Calculated properties

compound & space group & case & functional & remark & result & measured \\
\hline
tetragonal chromium gold arsenide (CrAu5As) & No. 123 & - & OFR2 & not the ground state & volume 18.1 Å³ per atom & - \\
tetragonal LaBaO2Br & No. 107 & - & revTPSS & - & theoretical band gap 3.37 eV & - \\
tetragonal cadmium cobalt selenide (CdCoSe2) & No. 115 & - & HSE06 hybrid DFT & not the ground state; doubtful: it includes the strain energy of another functional's geometry & formation energy -0.52 eV per atom & - \\
tetragonal Ti3NbMo4 intermetallic & No. 123 & - & DFT-LDA & - & theoretical band gap 0.00 eV & - \\
rhombohedral indium aluminum oxide (InAlO3) & No. 161 & - & mBJ & - & hole mass (harmonic mean over directions) 2.992 m_e & - \\
trigonal Ti2NbS3Te3 & No. 156 & - & HSE06+D3(BJ) & - & theoretical band gap 0.00 eV & - \\
trigonal titanium zirconium tantalum selenide (TiZrTaSe6) & No. 156 & +3% equibiaxial strain in (0001) & rVV10 & - & volume 24.7 Å³ per atom & - \\
Ba2GdNbO6 & Fm-3m & - & r2SCAN meta-GGA & - & volume 15.5 Å³ per atom & Ba2GdNbO6 (I4/m): volume = 15.33 Å³/atom (diffraction) \\
monoclinic niobium molybdenum tungsten selenide (Nb2MoWSe8) & No. 6 & - & GFN1-xTB (tight binding) & doubtful: it relaxed to a cell whose proportions differ from the given one's by over 8% & volume 18.3 Å³ per atom & - \\
hexagonal Sr2Au2PAs & No. 187 & - & MACE-MPA-0 (machine-learned potential) & - & shear modulus (Hill average) 31.79 GPa; Young's modulus (Hill average) 80.25 GPa; elastic constant C11 119.4 GPa; elastic constant C12 45.80 GPa; elastic constant C13 29.77 GPa; elastic constant C33 74.93 GPa & - \\
monoclinic Na2SiS3 & No. 12 & - & r2SCAN meta-GGA & - & volume 22.4 Å³ per atom & - \\
monoclinic C7H10O5 & No. 4 & at 2 GPa & r2SCAN+D3(BJ) & without LO-TO splitting & highest zone-center phonon 3281 cm⁻¹ & - \\
beta-MoSi2 & P6222 & +1.6% biaxial strain in the (10-10) plane & HSE06 hybrid DFT & - & theoretical band gap 0.57 eV & - \\
rhombohedral In7PAs4Sb2 & No. 160 & - & DFT (PBEsol) & - & bulk modulus 52 GPa & - \\
rhombohedral Ga4B3As7 & No. 160 & -2% equibiaxial strain in (0001) & GW (G0W0 from r2SCAN) & - & theoretical smallest direct gap 1.186 eV & - \\
C10H8 & P21/c & at 1 GPa & rVV10 & without LO-TO splitting & highest zone-center phonon 3124 cm⁻¹ & - \\